DFT results

Sn2Os [No. 140], +1.5% uniaxial strain parallel to [100]
functional: PBEsol
volume per atom: 19.6 Å³ per atom

C26H26I2N2S3 [P-1]
functional: PBEsol+D3(BJ)
CBM effective mass: 1.74 m₀

Pb7S3Se3Te [No. 160], biaxially strained by -1% in the (0001) plane
functional: vdW-DF
theoretical min. direct gap: 0.619 eV

Hf5S4Se6 [C2/m]
functional: r2SCAN+D3(BJ)
volume per atom: 24.0 Å³ per atom

C40 NbSi2 [No. 181]
functional: r2SCAN
volume per atom: 14.6 Å³ per atom
expt.: volume 14.60 Å³/atom (diffraction)

Ti5Cu6W [No. 65]
functional: vdW-DF2
theoretical electronic band gap: 0.00 eV

RuIrMnTi [No. 216]
functional: r2SCAN
cell length a: 6.104 angstrom
crystallographic density Dx: 11.57 g/cc
average nearest-neighbor distance: 2.643 angstrom

Ta [Im-3m]
functional: HSE06
volume per atom: 18.1 Å³ per atom
expt.: volume 18.01 Å³/atom (diffraction)

SnCa6Sr6Si5 [No. 174], biaxially strained by -1.5% in the (0001) plane
functional: vdW-DF3-opt2
volume per atom: 29.6 Å³ per atom

Ag6RbCsTe4 [No. 12], -1.6% uniaxial strain parallel to [001]
functional: PBEsol
volume per atom: 35.6 Å³ per atom

ZnRh2Ba2 [No. 166]
functional: PBEsol
remark: doubtful
DOS within ~0.2 eV of EF: 1.064 states/eV per atom

InCdLiSe3 [No. 8], biaxially strained by +2% in the (010) plane
functional: HSE06
CBM effective mass: 0.18 m₀

Ca3SrPo4 [No. 221], +1.5% biaxial strain in (110), no Poisson relaxation
functional: HSEsol
theoretical electronic band gap: 2.07 eV

RhBiSe [P213], at 6 GPa
functional: r2SCAN
energy at which optical absorption first reaches 10 per micrometre: 1.117 eV
reflectivity R(λ = 589 nm): 53.83 %
index of refraction n for 589 nm light: 4.233
imaginary refractive index (589 nm): 3.048
index of refraction n for 193 nm light: 1.258
imaginary refractive index (193 nm): 1.784

Ni7Zr2 [No. 12]
functional: MACE-MPA-0 (machine-learned potential)
formation enthalpy: -0.43 eV atom⁻¹
expt.: formation enthalpy -366 kJ/mol (by direct synthesis calorimetry)

MoLaN3 [No. 40]
functional: WC
theoretical min. direct gap: 0.790 eV